DFT results

Calculations on FeCoB (space group Ima2, #46) with r²SCAN yield an enthalpy of formation of -0.24 eV/atom.
With PBEsol, we obtain for the (1 0 0) surface of Mn2CoAl2B2 (space group Cmmm, #65) (t_film = 7.1 Å) a density of electronic states g(E) within roughly 0.2 eV on either side of the Fermi level of 0.647 states/eV per atom, a DOS spin polarization near EF of 0.49 % and a max. atomic spin moment ms of 2.567 μB.
Calculations on an atomically thin sheet of Zr2VSe6 with EV93 yield a density of electronic states g(E) within roughly 0.4 eV on either side of the Fermi level of 0.424 states/eV per atom, a DOS spin polarization near EF of 73.97 % and a max. atomic spin moment ms of 1.253 μB.
Calculations on a substitutional germanium impurity at the vanadium site in VPt3 (space group Pm-3m, #221) (site fraction 1/8) with LDA yield a density of electronic states g(E) within roughly 0.4 eV on either side of the Fermi level of 1.014 states/eV per atom, a DOS spin polarization near EF of 59.02 % and a max. atomic spin moment ms of 1.500 μB.
Calculations on a neutral sulfur-site vacancy (site 2 of 4) in TaW2S4Se2 (space group Cm, #8) (27-atom supercell) with LDA yield a density of electronic states g(E) within roughly 0.4 eV on either side of the Fermi level of 0.362 states/eV per atom.
With HSE06, we obtain for neutral zirconium on the hafnium site in Hf2ZrC2N (space group P-3m1, #164) (24-atom supercell) a density of electronic states g(E) within roughly 0.4 eV on either side of the Fermi level of 0.129 states/eV per atom.
With PBEsol, we obtain for the (1 1 0) surface of MgPd2Sb (space group Fm-3m, #225) (t_film = 9.1 Å) a work function φ of 4.31 eV.
With r²SCAN+D3(BJ), we obtain for a neutral gallium-site vacancy (site 3 of 3) in Ga6PAs5 (space group P31m, #157) (36-atom supercell) (remark: doubtful) a net spin magnetisation per cell of 0.250 μB and a max. atomic spin moment ms of 0.051 μB.
With AM05, we obtain for a substitutional tungsten impurity at the vanadium site in MgVO3 (space group Cmcm, #63) (site fraction 1/8) a net spin magnetisation per cell of 7 μB and a max. atomic spin moment ms of 0.988 μB.
With PBEsol, we obtain for a (111) film of Pd2Ni6N (about 8 Å thick (on the ordered crystal's own axes), with Cu for the outermost Ni) a net spin moment of 0.10 μB per atom.
Calculations on a neutral silicon-site vacancy (site 3 of 4) in SnGeSi4 (space group P-3m1, #164) (36-atom supercell) with rev-vdW-DF2 yield a density of electronic states g(E) within roughly 0.4 eV on either side of the Fermi level of 0.188 states/eV per atom.
With PBEsol, we obtain for α-tantalum hemicarbide a mean atomic volume of 13.6 Å3/atom. Experimentally, it has a volume of 13.77 Å³/atom (293 K, diffraction).